Simulation summary

## tetragonal NaLiTe [P4/nmm, #129]
rSCAN results
volume: 25.2 Å³/atom
measured: NaLiTe (Pnma): volume 25.07 Å³/atom (diffraction)

## Mn2CoZn [P4mm], -0.75% biaxial strain in the (100) plane
r2SCAN results
remark: without LO-TO splitting
top optical phonon: 258 cm-1

## AuNi [Pm-3m]
vdW-DF3-opt2 results
density of states within about 0.2 eV of the Fermi level: 1.322 states/eV per atom
mean Fermi velocity: 2.633 10⁵ m/s

## tetragonal MgHg3O4 [I4/mmm, #139]
rev-vdW-DF2 results
remark: doubtful: it includes the strain energy of another functional's geometry
energy of formation: -0.89 eV/atom

## rhombohedral MgCd2InPd6Si2 [R3m, #160]
r2SCAN results
density: 8.933 g/cm³
mean distance to the nearest neighbour: 2.573 Å
lattice constant a: 5.501 Å
lattice constant c: 22.53 Å
mean distance from Mg to its 16 nearest neighbours: 3.087 Å
mean distance from In to its 16 nearest neighbours: 3.090 Å

## tetragonal TaPt2Cu [I4/mmm, #139]
PET-OMAD-S (machine-learned potential) results
energy of formation: -0.58 eV/atom

## rhombohedral KNbO3 [R3m], +2% biaxial strain in the (0001) plane, other dimensions held
LAK results
theoretical band gap: 2.98 eV

## tetragonal KMg2GaO4 [I-42m, #121]
MACE-MPA-0 (machine-learned potential) results
shear modulus (Hill average): 37.86 GPa
Young's modulus (Hill average): 98.59 GPa
elastic constant C11: 177.0 GPa
elastic constant C12: 70.30 GPa
elastic constant C13: 71.67 GPa
elastic constant C33: 71.39 GPa

## triclinic ZnTlAlSeTe3 [P1, #1]
PBEsol results
remark: without LO-TO splitting
top optical phonon: 331 cm-1

## Sc2S2Te [Immm], +3% biaxial strain in the (100) plane
GW (G₀W₀@HSE06) results
theoretical band gap: 2.01 eV

## rhombohedral CsSbTe2 [R3m, #160]
r2SCAN results
volume: 39.9 Å³/atom

## hexagonal vanadium diselenide (VSe2) [P6_3mc, #186]
PBEsol results
net moment: 0.26 μB/atom

## Li2LaAlO4 [I-42m], +2.4% biaxial strain in the (110) plane
LDA results
volume: 11.1 Å³/atom

## monoclinic Mo2SeTe3 [Pm, #6], [100] axis strained uniaxially by +3%
rVV10 results
volume: 25.8 Å³/atom

## W3Nb [Ama2]
SevenNet-l3i5 (machine-learned potential) results
shear modulus (Hill average): 72.80 GPa
Young's modulus (Hill average): 200.6 GPa
Poisson's ratio (Hill average): 0.378
longitudinal speed of sound in a polycrystal: 4.818 km/s
transverse speed of sound in a polycrystal: 2.137 km/s
elastic Debye temperature: 280.4 K

## rhombohedral BeZnSeTe [R3m, #160]
r2SCAN results
energy of formation: -0.60 eV/atom